Formula  Space group  System  Functional  Remark  Result  experiment
tetragonal AlCuCoNb  P4mm, tetragonal  -  GGA-PBEsol  -  density of states within about 0.2 eV of the Fermi energy 0.618 states/eV per atom; mean Fermi velocity ⟨v_F⟩ 3.634 10⁵ m/s; arithmetic mean of the Voigt and Reuss shear moduli 86.00 GPa; VRH Young's modulus 222.7 GPa; C11 262.4 GPa; C12 144.1 GPa  -
LaOCl  P4/nmm  at 4.5 GPa  r²SCAN+D4  -  theoretical smallest valence-to-conduction band gap at the same k-point 4.446 eV  -
trigonal AlBaGeH  P3m1, trigonal  -  r²SCAN  -  atomic volume 21.7 Å³ per atom  volume 21.32 Å³/atom (300 K, diffraction)
trigonal AlIn2P2As  P3m1, trigonal  -  GFN1-xTB (tight binding)  without LO-TO splitting  highest-frequency Γ mode without LO–TO splitting 412 cm^-1  -